Calculated properties

crystal & space group & system & observed & method & remark & result \\
\hline
intermetallic Pt$_{4}$NiCu$_{3}$ & P4/mmm & +1.5% [100] uniaxial strain & - & DFT (r2SCAN) & - & net magnetization 0.24 μB per atom \\
Hf$_{4}$Si$_{2}$CN & P$\bar{3}$m1 & - & - & hybrid DFT (HSE06) & - & C$_{33}$ 329.1 GPa; C$_{44}$ 148.1 GPa; Poisson's ratio (Hill) 0.248; longitudinal sound velocity v$_{l}$ (polycrystalline) 5.478 km/s; shear sound speed (polycrystalline) 3.170 km/s; θ$_{D}$^el 424.0 K \\
strontium platinum germanide SrPtGe & P2$_{1}$3 & - & - & AM05 & - & cell volume per atom 23.8 Å^3/atom \\
Ba$_{2}$NiO$_{2}$F$_{2}$ & I4/mmm & - & - & revTPSS & - & net magnetization 0.16 μB per atom \\
calcium hydride & Fm$\bar{3}$m & biaxially strained by +1% in the (001) plane & unstrained CaH2 (Pnma): volume = 11.98 Å³/atom (diffraction) & LAK & - & cell volume per atom 13.5 Å^3/atom \\
Cd$_{7}$ZnSeTe$_{7}$ & R3m & - & - & SevenNet-0 (machine-learned potential) & - & enthalpy of formation -0.49 eV/atom \\
intermetallic PtPd$_{3}$Ni$_{4}$ & I4/mmm & biaxially strained by +3% in the (001) plane & - & DFT (r2SCAN) & - & DOS within ~0.2 eV of E$_{F}$ 1.151 states/eV per atom; spin polarisation in the vicinity of the Fermi level -77.06 %; largest on-site spin moment 0.898 μB \\
ZnHg$_{2}$SSe$_{2}$ & P3m1 & at p = 3 GPa & - & HSE12s & - & computed E$_{g}$ 0.00 eV \\
intermetallic V$_{5}$Mn$_{4}$Cu & P4/mmm & at p = 3 GPa & - & DFT-PBEsol & - & DOS within ~0.2 eV of E$_{F}$ 0.567 states/eV per atom \\
IrPTe & P21/c & - & - & vdW-DF2 & - & electron effective mass m* 0.74 mₑ \\
Sn3CGe2 & P-4m2 & +0.75% uniaxial strain along [001] & - & DFT-PBEsol & - & DOS within ~0.4 eV of E$_{F}$ 0.172 states/eV per atom; E$_{strained}$ − E$_{unstrained}$ 0.219 meV per atom; σ$_{uniaxial}$ (tensile > 0) 0.514 GPa \\
intermetallic Rh$_{8}$Cu & I4/mmm & at p = 4 GPa & - & GFN1-xTB (tight binding) & - & cell volume per atom 13.9 Å^3/atom \\
NbMo$_{3}$Se$_{7}$Te & P3m1 & biaxially strained by -2% in the (0001) plane & - & DFT (LDA) & - & DOS within ~0.4 eV of E$_{F}$ 0.302 states/eV per atom \\
yttrium platinum boride YPt$_{3}$B$_{2}$ & P6/mmm & - & - & DFT (LDA) & - & cell volume per atom 13.5 Å^3/atom \\
magnesium acetylide & P4$_{2}$/mnm & biaxially strained by +3% in the (100) plane & - & PET-OMat-S (machine-learned potential) & - & E$_{strained}$ − E$_{unstrained}$ 4.114 meV per atom; ⟨σ$_{∥}$⟩ (tension positive) 1.615 GPa \\
YTaO4 & Cmc21 & - & YTaO4 (P2/c): volume = 12.22 Å³/atom (diffraction) & DFT (r2SCAN) & - & cell volume per atom 13.2 Å^3/atom \\
HgZn4SSe4 & I-4m2 & - & - & GW (G0W0@HSE06) & - & computed E$_{g}$ 2.03 eV \\
ordered NbS0.5Se0.5Te & #156 & P3m1 ordering, 27% unlike pairs & - & vdW-DF3-opt1 & - & computed E$_{g}$ 0.00 eV \\
strontium calcium hafnium oxide Sr$_{3}$Ca$_{3}$HfO$_{8}$ & C2/m & +2% [001] uniaxial strain & - & hybrid DFT (HSE06) & - & computed E$_{g}$ 5.39 eV \\
lanthanum nickel oxide LaNi$_{7}$O$_{12}$ & Im$\bar{3}$ & - & - & DFT (r2SCAN) & - & net magnetization 0.35 μB per atom \\
WCl3Br & C2/m & - & - & rev-vdW-DF2 & doubtful: the gap is so narrow that the bands may be crossed or inverted & computed E$_{g}$ 0.09 eV \\
L12 PdCu3 & Pm-3m & +0.75% uniaxial strain along [110] & unstrained PdCu3 (Pm-3m): volume = 12.56 Å³/atom (diffraction) & DFT-PBEsol & - & cell volume per atom 12.2 Å^3/atom \\
NaBaTiBiO6 & F-43m & - & - & DFT (r2SCAN) & - & enthalpy of formation -2.31 eV/atom \\
intermetallic Sr$_{2}$Pt$_{4}$Ga$_{3}$Al & P$\bar{4}$m2 & +1% [001] uniaxial strain & - & DFT (r2SCAN) & - & mean transverse strain ε$_{trans}$ -0.415 % \\